Computed values

| Crystal | Symmetry | System | experiment | Method | Remark | Formation energy [eV/atom] |
|---|---|---|---|---|---|---|
| Ga5YN6 | C2/m, No. 12 | - | - | rev-vdW-DF2 | doubtful: it includes the strain energy of another functional's geometry | -0.41 |
| PbAu2S3 | Cc, No. 9 | - | - | PET-OMat-S (machine-learned potential) | - | -0.07 |
| InGaO3 | R-3c, No. 167 | - | - | DFT-r2SCAN | - | -1.85 |
| lithium tantalate | Cmcm, No. 63 | - | LiTaO3 (rhombohedral, R3c): formation enthalpy -1416 kJ/mol (powder, 298 K, oxide melt solution calorimetry with thermochemical cycle) | DFT-PBE | - | -2.63 |
| Ni2PtIrSi4 | Pm, No. 6 | - | - | DFT-r2SCAN | - | -0.61 |
| Ni4HoS7 | Pmmn, No. 59 | - | - | DFT-PBE | - | -0.86 |
| AlAuSSe | Cc, No. 9 | - | - | PET-MAD-S 1.6+D3(BJ) (machine-learned potential) | - | -0.73 |
| Zn2MgO3 | Cm, No. 8 | Cm order with 39% unlike pairs | - | DFT-PBEsol | doubtful: it includes the strain energy of another functional's geometry | -1.84 |